Simulation summary

With PBEsol+DMFT, we obtain for cubic Mn<sub>3</sub>Pd (space group Pm-3m) a largest lasting moment of a d shell in the paramagnet of 1.763 μB, a largest instantaneous moment of a d shell of 2.643 μB and a mass enhancement of the quasiparticles of 3.848.
Calculations on rhombohedral BaBiO<sub>3</sub> (space group R-3) (+1.6% uniaxial strain along [0001], other dimensions held) with hybrid DFT (HSE06) yield a calculated smallest direct gap of 2.068 eV, an energy relative to the unstrained cell of 2.269 meV/atom and a uniaxial stress, positive in tension of 2.708 GPa.
Calculations on wurtzite CdS (+3% biaxial strain in the (0001) plane) with Stillinger-Weber (force field) yield a volume of 26 Å³ per atom. In experiments on unstrained CdS (P63mc), the volume is 25.12 Å³/atom (diffraction).
Calculations on orthorhombic Sc<sub>2</sub>Se<sub>2</sub>S (space group Immm) with DFT (r2SCAN) yield a volume of 23 Å³ per atom.